Calculated properties

Compound & Space group & System & Method & Remark & Atomic volume [A^3/atom] & experiment \\
\hline
marcasite-type RuSb2 & - & biaxial ε∥ = +2.4%, (001) plane & SCAN & - & 21.9 & unstrained RuSb2 (Pnnm): volume 21.05 Å³/atom (diffraction) \\
Al8C3Sn3 & C2/m & - & GGA-PBEsol & - & 17.3 & - \\
Al2NTe & R-3m & - & GGA-PBE & - & 15.9 & - \\
RuFe3Pb4 & R3 & - & PET-OMat-S (machine-learned potential) & doubtful: it relaxed to a cell whose proportions differ from the given one's by over 8% & 20.2 & - \\